Simulation summary

Ti<sub>3</sub>Ga<sub>2</sub> in C2/m, no. 12 by N12 → net spin moment 0.00 μB per atom
tetragonal Rh<sub>2</sub>CoSb by HSE06 → net spin moment 0.61 μB per atom; vs measured: saturation moment per atom 0.65 μB (tetragonal D0_22 Heusler, single crystal, 2 K, magnetometry)
CoPdNi<sub>4</sub>(11-20) surface in P3m1, no. 156, slab thickness = 3.8 Å by HSEsol (remark: doubtful: the run may have ended in a false, metastable or unconverged electronic or spin state) → net spin moment 1.03 μB per atom
Mn2Fe2Co in R3m, (11-20) surface, 6.1 Å film by PBEsol (remark: doubtful) → net spin moment 0.67 μB per atom
RuIr<sub>2</sub>Co<sub>2</sub>, (0001) thin film, thickness: approx. 10 Å, indexing: ordered cell, substitution: Cu for outermost Ir by BEEF-vdW → net spin moment 0.54 μB per atom
MnAs<sub>2</sub>F<sub>12</sub> in P-1, no. 2, two-dimensional structure, 2 monolayers by LDA+U → net spin moment 0.33 μB per atom
BaIrRhCu in R3m, no. 160 by r2SCAN → net spin moment 0.24 μB per atom
YIr<sub>2</sub>O<sub>6</sub> in P-31m, no. 162 by PBEsol (remark: not the ground state) → net spin moment 0.32 μB per atom
tetragonal perovskite potassium manganese fluoride in I4/mcm, no. 140 by LDA+U (remark: not the ground state) → net spin moment 1.00 μB per atom
NiAu in P4/nmm, no. 129 by r2SCAN → net spin moment 0.34 μB per atom
ScMnPb in P4/nmm, no. 129 by optB88-vdW → net spin moment 1.20 μB per atom
Ce<sub>2</sub>YCd<sub>9</sub> in Immm, no. 71 by HSE06 → net spin moment 0.18 μB per atom